Simulation summary

CHGNet 0.3.0 (machine-learned potential) run on Sr3FeIrO6 [R-3c] finished: average volume per atom = 14.0 A^3/atom
PBEsol run on kesterite copper zinc tin selenide [I-4], under biaxial strain of -0.75% in the (001) plane finished: average volume per atom = 22.5 A^3/atom [experiment: unstrained Cu2ZnSnSe4 (I-42m): volume = 22.93 Å³/atom (diffraction)]
PBEsol run on wurtzite mercury(II) sulfide finished: average volume per atom = 25.6 A^3/atom [experiment: HgS (F-43m): volume = 25.05 Å³/atom (diffraction)]
PBE+U run on dilithium oxide [Pn-3m] finished: average volume per atom = 12.1 A^3/atom [experiment: Li2O (Fm-3m): volume = 8.26 Å³/atom (diffraction)]
SCAN run on KBaI2Br [P4/mmm] finished: average volume per atom = 56.1 A^3/atom
PBEsol run on Mg4O8SnZr [P2/m], under biaxial strain of +4.5% in the (001) plane finished: average volume per atom = 12.0 A^3/atom
PBEsol run on Mo2Nb2W [R-3m], under biaxial strain of -1% in the (0001) plane finished: average volume per atom = 16.0 A^3/atom
LDA run on ZnAl2Se4 [I-4], -3% uniaxial strain along [001] finished: average volume per atom = 22.7 A^3/atom [experiment: unstrained ZnAl2Se4 (I-4): volume = 23.58 Å³/atom (diffraction)]
SevenNet-l3i5 (machine-learned potential) run on ordered W0.5Mo0.5 [Ama2] finished: average volume per atom = 16.1 A^3/atom
LDA run on Cd2HgS3 [I-4m2], under biaxial strain of +1% in the (001) plane finished: average volume per atom = 24.2 A^3/atom
MACE-MPA-0 (machine-learned potential) run on HfO6Sr2Zr [P4/mmm] finished: average volume per atom = 14.5 A^3/atom
PET-OMat-S (machine-learned potential) run on AlNbRu4Ti2 [R-3m], under biaxial strain of -0.8% in the (11-20) plane finished: average volume per atom = 14.6 A^3/atom